When MnCo2 (Fd-3m) is calculated with DFT-PBEsol, the density is 8.226 g/cm³, the mean distance to the nearest neighbour is 2.443 Å, the lattice constant a is 6.535 Å and the mean distance from the Mn site to its 16 nearest neighbours is 2.739 Å. We ran GW (G0W0@PBE) on rutile TiO2 (P42/mnm) (+1.5% biaxial strain in the (110) plane) and found that its theoretical band gap is 3.14 eV. When unstrained TiO2 (rutile, P42/mnm) is measured, the band gap is 3.05 eV (298 K). We ran DFT-PBEsol on Zr3VC4 (Pm-3m) (+1% biaxial strain in the (110) plane) and found that its volume is 12.0 Å³ per atom. We ran PET-OMat-S (machine-learned potential) on Al4SbAs3 (P-43m) and found that its bulk modulus is 62 GPa. We ran DFT-PBEsol on B1 AlSb and found that its bulk modulus is 69 GPa. Measurements on AlSb (zincblende, F-43m) find a bulk modulus of 58.2 GPa. We ran DFT-PBEsol on B2 YMg and found that its density of states within about 0.2 eV of the Fermi level is 1.239 states/eV per atom, its mean Fermi velocity is 2.919 10⁵ m/s and its melting point is 1096 K. As measured, it has a melting point of 934 °C (incongruent (peritectic decomposition)). We ran DFT (r2SCAN) on Ba3SrNb2O9 (P63/mmc) (-2.25% biaxial strain in the (0001) plane) and found that its energy relative to the unstrained cell is 10.37 meV/atom and its mean in-plane stress, positive in tension is -4.323 GPa. When Pb2STe (Pmm2) (+3% biaxial strain in the (100) plane, other dimensions held) is calculated with DFT-PBEsol, the hole mass (harmonic mean over directions) is 0.129 m_e, the energy relative to the unstrained cell is 14.79 meV/atom and the mean in-plane stress, positive in tension is 2.394 GPa. When KMn2F5 (Imma) is calculated with PBE+U, the largest spin moment on one atom is 4.660 μB. We ran MACE-MPA-0 (machine-learned potential) on PbSrZr2O6 (Amm2) and found that its lowest optical phonon at the zone centre (negative if imaginary) is -48.64 cm⁻¹. We ran DFT (r2SCAN) on Tl2Mn3O7 (P-1) and found that its largest spin moment on one atom is 2.940 μB. When CdSiCS (P3m1) is calculated with SevenNet-0 (machine-learned potential) (remark: without LO-TO splitting), the highest zone-center phonon is 673 cm⁻¹. When an atomically thin sheet of GeSb2STe3 (+3% uniaxial strain in its plane, at right angles to a shortest lattice vector) is calculated with GLLB-SC (remark: doubtful: the k-points may have missed a band edge, or a crossing of bands), the hole mass (harmonic mean over directions) is 0.330 m_e. When CdTe (-0.5% uniaxial strain along [111]) is calculated with DFT-PBEsol, the theoretical smallest direct gap is 0.628 eV. When unstrained CdTe (F-43m) is measured, the band gap is 1.5 eV (single crystal, 300 K, photoacoustic absorption edge). When FeCl3 (P63/mcm) is calculated with rev-vdW-DF2, the formation energy is -0.82 eV per atom. In the lab, FeCl3 (R-3) shows a formation enthalpy of -96.4 kcal/mol (291 K). When beta-quartz SiO2 (+1.5% uniaxial strain along [1-100]) is calculated with PBE+D3(BJ), the electron effective mass is 0.53 electron masses. Measurements on SiO2 (amorphous) find an electron mass of 0.5 m_e (film, tunnelling effective mass, thermally grown thin oxide, Fowler-Nordheim tunnelling). When AgNiAsCl (R3m) (+1.5% biaxial strain in the (0001) plane) is calculated with DFT-PBEsol, the strain normal to the (0001) plane is -1.096 %. We ran DFT (r2SCAN) on PtFeCoNi (Pmm2) and found that its density of states within about 0.2 eV of the Fermi level is 0.818 states/eV per atom, its mean Fermi velocity is 3.191 10⁵ m/s, its spin polarisation near the Fermi level is -64.54 % and its largest spin moment on one atom is 3.027 μB. We ran PW91 on CaF2 (Fm-3m) and found that its electron effective mass is 0.55 electron masses. We ran DFT-PBE on PtNiSi2 (Pmc21) (at 5 GPa) and found that its density of states within about 0.2 eV of the Fermi level is 0.241 states/eV per atom. When CoPdNiSi6 (Imm2) is calculated with PET-OMat-S (machine-learned potential), the formation energy is -0.35 eV per atom. We ran DFT-PBE on CoZn2Te3 (Imm2) and found that its density is 5.615 g/cm³, its mean distance to the nearest neighbour is 2.600 Å, its lattice constant a is 4.318 Å, its lattice constant b is 12.91 Å, its lattice constant c is 6.073 Å and its mean distance from the Co site to its 4 nearest neighbours is 2.567 Å. When WMo3S8 (Imm2) (+0.5% biaxial strain in the (010) plane) is calculated with PET-OMat-S+D3(BJ) (machine-learned potential), the energy relative to the unstrained cell is 0.783 meV/atom and the mean in-plane stress, positive in tension is 1.367 GPa. When m-ZrO2 (-0.75% uniaxial strain along [010]) is calculated with DFT-PBEsol, the lattice constant a is 5.146 Å, the lattice constant b is 5.173 Å, the lattice constant c is 5.317 Å, the density is 5.868 g/cm³, the mean distance to the nearest neighbour is 2.077 Å and the shortest distance from Zr to its first shell of neighbours is 2.043 Å. When ZrO2 (monoclinic (baddeleyite), P21/c) is measured, a = 5.145, b = 5.208 Å (on the paper's own axes). When unstrained ZrO2 (α, P21/c) is measured, the density is 5.68 g/cm³.